First-principles data

ZnMgNa2STe2 in Cm / PBEsol / mean electron mass 0.18 electron masses
InGa2P2Sb in Cm / PET-OMAD-S (machine-learned potential) / energy of formation -0.2 eV per atom
Al5P3Se3 in Pmm2 / PBEsol / energy of formation -0.7 eV per atom
SiC in Imm2 / HISS / computed band gap 1.7 eV [experiment: SiC (4H, P63mc): band gap = 3.2 eV (indirect)]
α-WP2, +3.6% shear strain between [100] and [010] / HSE06 / computed band gap 0.0 eV [experiment: unstrained WP2 (Cmc21): band gap = 0 eV (a metal, no gap)]
CuScOTe in P4/nmm / HSE06 / computed band gap 1.3 eV
MnFeNb2 in Fm-3m / r²SCAN / density 8.551 g/cm³ / mean distance to the nearest neighbour 2.654 Å / lattice constant a 6.130 Å / mean distance from the Fe site to its 8 nearest neighbours 2.654 Å
Cd3ZnS3Te in Pm, +0.5% biaxial strain in the (010) plane / HSE06 / lowest optical phonon at the zone centre (negative if imaginary) 45.09 cm⁻¹
HgMg6S6Se in R3m / LDA / hole mass (harmonic mean over directions) 0.416 m_e
ordered MgS0.5Te0.5 in R3m / PBEsol / volume 28 Å³ per atom
Y2SbTe in R-3m / PBEsol (remark: without LO-TO splitting) / top optical phonon 183 cm⁻¹
NaICl in P1 / r²SCAN / lowest optical phonon at the zone centre (negative if imaginary) 21.39 cm⁻¹ / mean electronic relative permittivity 3.341 / long-wavelength refractive index (mean over directions) 1.828
InAl5As6 in P-31m, -1% uniaxial strain along [1-100] / HSE03 / volume 19 Å³ per atom
NiAs-type NbS in P63/mmc / HSEsol (remark: without LO-TO splitting) / top optical phonon 410 cm⁻¹
Ga2AgAu2Lu in P-3m1 / r²SCAN+D3(BJ)+SOC / density of states within about 0.2 eV of the Fermi level 0.373 states/eV per atom
RhIrCa2N2 in Pmmm / vdW-DF / volume 17 Å³ per atom